DFT results

hybrid DFT (HSE06) gives orthorhombic HgTe$_3$Zn$_2$ (Imm2) a computed E$_{gap}$ of 1.28 eV.

r2SCAN, harmonic predicts that tetragonal BC$_2$Y$_2$ (I4/mmm) has a lowest zone-centre optical mode frequency calculated with r2SCAN (negative if imaginary) of 136 cm-1, a highest Γ-point phonon frequency without LO-TO splitting (r2SCAN) of 1294 cm-1, a lowest cell-doubling phonon frequency (r2SCAN, negative if imaginary) of 34 cm-1, a wavenumber of the largest imaginary mode at the r²SCAN level (written as negative, 0 if absent) of 0 cm-1, an upper limit of the r2SCAN phonon spectrum of 1310 cm-1 and a first moment of the normalized r2SCAN phonon density of states of 400 cm-1.

Boltzmann equation in PET-OMat, on a structure that the potential relaxed and DFT didn't gives monoclinic IrO$_5$V (C2/c) (temperature: 300) (remark: without scattering by electrons or spins) a BTE-calculated LTC along the b axis at room temperature using a machine-learning force field (MLFF) of 4.21 W/mK and a c-axis phonon thermal conductivity κ$_{ph}$ at room temperature (Boltzmann transport equation, MLFF) of 9.51 W/mK.

r2SCAN+rVV10 predicts that tetragonal Cd$_4$S$_3$Te (I-42m) (temperature: 300) has a κ$_L$ along the highest-κ direction at room temperature (r2SCAN, BTE) of 4.68 W/mK, a directionally averaged lattice thermal conductivity κ$_l$ at room temperature for a monoisotopic composition (Peierls–Boltzmann equation, r2SCAN) of 4.66 W/mK, a r2SCAN BTE 4ph share of heat-carrying phonon scattering at room temperature of 28.1 %, a Λ$_{50}$ at room temperature (phonon BTE, r2SCAN) of 132.2 nm, a r2SCAN phonon thermal conductivity in the a direction at room temperature from Boltzmann transport theory of 4.68 W/mK and a b-axis lattice thermal conductivity at room temperature from the Boltzmann transport equation with r2SCAN of 4.68 W/mK.

DFT (r2SCAN) predicts that rhombohedral Pd$_2$Sr$_2$Zn$_{15}$ (R-3m) has a mass density of 7.29 g/cm³, an energy relative to the most stable decomposition products of 35 meV/atom, a cohesive energy of 2.07 eV atom⁻¹ and a DOS at E$_F$ of 0.27 per eV per atom.

Boltzmann equation in r2SCAN gives tetragonal cerium(IV) silicate (I4$_1$/amd) a coherence fraction κ$_C$/(κ$_P$ + κ$_C$) at room temperature from r2SCAN BTE calculations of 3.00 %, a ratio of κ$_L$ in the most conductive direction to that in the least conductive at room temperature (Boltzmann transport, r²SCAN) of 1.26, a worst-direction phonon thermal conductivity k$_{ph}$ at room temperature (Boltzmann transport, r2SCAN) of 10.29 W/mK, a mode-averaged phonon linewidth normalized by frequency at room temperature with the r2SCAN meta-GGA of 1.2 % and a r2SCAN direction-averaged lattice thermal conductivity κ$_L$ at room temperature of 11.2 W/mK.

ensemble Monte Carlo (on r2SCAN's valleys corrected by HSE06) gives Sr5P8 (C2/m) a Monte Carlo electron mobility along the field at 600 K of 14 cm²/(V s), an ensemble-averaged electron energy at a field of 100 kV/cm and a lattice temperature of 600 K of 0.092 eV, an average electron transit velocity for the first 50 nm traveled in a 100 kV/cm field at 600 K of 0.13 10⁷ cm/s and a 600 K electron drift velocity under an applied field of 100 kV/cm of 0.13 10⁷ cm/s.

r2SCAN+U with independent particles and r2SCAN+U's gap, where absorption reaches 1 per μm predicts that cubic Cr$_4$FeMgO$_8$ (F-43m) has a photon energy at α = 1 × 10⁴ cm⁻¹ of 2.17 eV.

r2SCAN, at 300 K with vibrations gives monoclinic Ga$_2$La$_2$Pb$_3$ (C2/m) a V(300 K) from r2SCAN with phonon contributions of 29.35 A^3/atom.

r2SCAN+rVV10 predicts that hexagonal ReSiTa (P-62m) has a shear modulus of 129 GPa and a modulus of elasticity of 335 GPa.

r2SCAN+rVV10 predicts that cubic STe$_3$Zn$_4$ (P-43m) has an enthalpy of formation of -0.60 eV atom⁻¹.

DFT (r2SCAN) predicts that tetragonal zinc chloride (I-42d) has a r2SCAN electronic dielectric constant of 2.84.

HSE06+D3 gives Sb2TeS2 (R-3m) a computed E$_{gap}$ of 1.14 eV.

r2SCAN with spin-orbit coupling gives cubic BiK$_3$O$_3$ (P2$_1$3) a r2SCAN spin splitting at the valence band maximum of 4 meV, a r2SCAN spin splitting at the conduction band minimum of 28 meV, a r²SCAN linear spin-splitting constant α$_{CBM}$ of 0.00 eV Å, a Rashba character of the spin texture around the conduction band minimum in r²SCAN of 0.00 % and a r2SCAN VBM valley splitting of 4 meV.

BEEF-vdW against the same mixture relaxed again gives AlCHf$_2$ MAX phase (compare: mixture) a BEEF-vdW decomposition energy ΔE$_d$ (compound minus competing-phase mixture) of 15 meV/atom.

r2SCAN+rVV10 predicts that monoclinic As$_3$Ga$_5$Te$_3$(001) (Cm) has a specific surface energy of 0.64 J/m2.

BSE on r2SCAN predicts that IPr3S8Si2 (#15) has a X-ray linear dichroism (XLD) at the sulfur K edge of 0.15 Mb and a Bethe-Salpeter exciton binding energy E$_b$ of the first S 1s absorption peak of -0.6 eV.

HSE06, with r2SCAN's spin-orbit correction gives In2Te5(I) (Cc) a computed photodiode band gap of 1.23 eV.

DFT (r2SCAN) predicts that Cd2SeS (I-42d) (temperature: 300) has a κ$_L$ along the highest-κ direction at room temperature (r2SCAN, BTE) of 7.75 W/mK, a directionally averaged lattice thermal conductivity κ$_l$ at room temperature for a monoisotopic composition (Peierls–Boltzmann equation, r2SCAN) of 7.89 W/mK, a r2SCAN BTE 4ph share of heat-carrying phonon scattering at room temperature of 36.8 %, a Λ$_{50}$ at room temperature (phonon BTE, r2SCAN) of 229.0 nm, a r2SCAN phonon thermal conductivity in the a direction at room temperature from Boltzmann transport theory of 7.73 W/mK and a b-axis lattice thermal conductivity at room temperature from the Boltzmann transport equation with r2SCAN of 7.73 W/mK.

r2SCAN+U+rVV10 gives tetragonal calcium superoxide (I4/mcm) a computed E$_{gap}$ of 0.55 eV.

Boltzmann equation in the hybrid HSE06 predicts that monoclinic Bi$_2$O$_5$Sr$_2$ (P2$_1$/m) has a relative coherence contribution to the lattice thermal conductivity at room temperature (BTE, HSE06) of 9.82 %, a ratio of maximum to minimum directional lattice thermal conductivity at room temperature from the Boltzmann transport equation with HSE06 of 2.18, a lattice thermal conductivity along the least conductive direction at room temperature (BTE, HSE06) of 1.37 W/mK, an average phonon broadening relative to mode frequency at room temperature from the BTE with the HSE06 hybrid functional of 3.25 %, an average lattice thermal conductivity at room temperature from the Boltzmann transport equation (HSE06) of 2.46 W/mK and an average lattice thermal conductivity at room temperature for a grain size of 20 nm (HSE06) of 1.21 W/mK.

DFT (r2SCAN) gives trigonal BaMg$_2$Sb$_2$ (P-3m1) an enthalpy of formation of -0.97 eV atom⁻¹.

DFT (r2SCAN) predicts that rhombohedral Cu$_{17}$Sc$_2$ (R-3m) has a mass density of 7.94 g/cm³, an energy relative to the most stable decomposition products of 39 meV/atom, a cohesive energy of 3.97 eV atom⁻¹ and a DOS at E$_F$ of 0.47 per eV per atom.

hybrid DFT (HSE06) gives trigonal yttrium oxyfluoride a computed E$_{gap}$ of 6.64 eV. When YOF (R-3m) is measured, the band gap is 7.2 eV (powder).